DFT results

YPo (No. 225) by GGA-PBEsol → atomic volume 30.6 Å³/atom; vs lab value: volume = 30.53 Å³/atom (diffraction)